First-principles data

RhCo6Al in P-6m2 by optB86b-vdW => density of states within about 0.2 eV of the Fermi level 1.307 states/eV per atom, spin polarisation near the Fermi level -51.27 %, largest spin moment on one atom 1.451 μB
La2InGaC2O2 in #156 by PBEsol => density 6.607 g/cm³, mean distance to the nearest neighbour 2.179 Å, lattice constant a 3.736 Å, lattice constant c 10.78 Å, mean distance from the La site to its 6 nearest neighbours 2.542 Å
MnRu2Li in #166, pressure: 12 GPa by PBEsol => volume 11 Å³ per atom
ZrW2MoSe3S5 in #6 by r2SCAN+D3(BJ) => shortest distance from Zr to its first shell of neighbours 2.481 Å, longest distance from Zr to its first shell of neighbours 2.685 Å
Hf4Se in #221 by SCAN+rVV10 => density of states within about 0.2 eV of the Fermi level 0.636 states/eV per atom
MgZn4SSe4 in #119 by evGW0@r2SCAN => theoretical smallest direct gap 2.981 eV
modified spinel zinc orthosilicate, +1.5% biaxial strain parallel to (001) by HSE06 => longest distance from Si to its first shell of neighbours 1.707 Å, strain normal to the (001) plane -1.810 %
MgTiO3 (magnesium titanium trioxide) in #99 by r2SCAN => volume 12 Å³ per atom [experiment: MgTiO3 (R-3): volume = 10.25 Å³/atom (diffraction)]
Sn2Ge5Se7 in R-3m by SG4 => theoretical band gap 0.0 eV
GeSb2S2Te2 in #44 by r2SCAN => formation energy -0.1 eV per atom
Sr2PdAg in #123 by r2SCAN => density of states within about 0.2 eV of the Fermi level 0.484 states/eV per atom, mean Fermi velocity 5.870 10⁵ m/s
CsCl-type strontium monoxide, pressure: 20 GPa by r2SCANh => theoretical smallest direct gap 4.016 eV [experiment: SrO (NaCl type, Fm-3m) at ambient pressure: smallest direct gap = 5.79 eV (single crystal, 2 K, direct gap at X point)]
NaNCO in #63, pressure: 8 GPa by GLLB-SC => theoretical band gap 7.2 eV
Ta2Cd in #139 by SOGGA => density of states within about 0.2 eV of the Fermi level 1.091 states/eV per atom, mean Fermi velocity 3.183 10⁵ m/s, elastic constant C11 191.0 GPa, elastic constant C12 204.1 GPa, elastic constant C13 121.4 GPa, elastic constant C33 192.1 GPa
SrCu2GeS4 in #121 by rSCAN => formation energy -0.9 eV per atom
TaV4W5 in P4/mmm by PBEsol => bulk modulus 263 GPa